Computed values

PBEsol run on marcasite-type FeSe2 (Pnnm), +2% uniaxial strain along [001] finished: lattice constant a = 4.690 Å, b lattice parameter = 5.685 Å, length of lattice vector c = 3.620 Å, ρ = 7.357 g/cm^3, mean nearest-neighbor separation = 2.327 Å, smallest first-neighbour distance of selenium = 2.327 Å [measured: FeSe2 (Pnnm): a = 4.788, b = 5.778, c = 3.582 Å (198 K, diffraction, on the paper's own axes); unstrained FeSe2 (Pnnm): density 7.134 g/cm³ (300 K)]
revPBE+D3(BJ) run on B2AlNP2 (Imm2) finished: mean atomic volume = 11 Å3/atom
PBEsol run on wurtzite ZnS (P63mc), -1% uniaxial strain along [0001] finished: lattice constant a = 3.788 Å, length of lattice vector c = 6.140 Å, ρ = 4.242 g/cm^3, mean nearest-neighbor separation = 2.312 Å, smallest first-neighbour distance of zinc = 2.312 Å, distance from Zn to its farthest first-shell neighbor = 2.315 Å [measured: unstrained ZnS (wurtzite 2H, P63mc): density 4.09 g/cm³ (X-ray density); unstrained ZnS (wurtzite, P63mc): a = 3.814, c = 6.258 Å (metastable phase, stable above 1020 C)]
PBEsol on HSE06 bands+SOC run on wurtzite ZnO (P63mc), +2% biaxial strain in the (0001) plane finished: isotropically averaged electron mobility μe at 300 K = 299.6 cm2/V·s, electron mobility (strain-plane average, 300 K) = 332.9 cm2/V·s, electron mobility perpendicular to the strained plane at 300 K = 232.8 cm2/V·s [measured: unstrained ZnO (wurtzite, P63mc): electron mobility 200 cm²/(V s) (bulk)]
r2SCAN run on ZrNbSi (No. 156) finished: B0 = 123 GPa
r2SCAN+rVV10 run on TaVN2 (No. 187) finished: density of electronic states g(E) within roughly 0.2 eV on either side of the Fermi level = 0.060 states/eV per atom
PBE+D4 run on CaCd2P2 (No. 164) finished: mean atomic volume = 22 Å3/atom [measured: volume 22.28 Å³/atom (diffraction)]
LDA run on ordered In0.25Al0.75Sb (No. 215) finished: mean atomic volume = 30 Å3/atom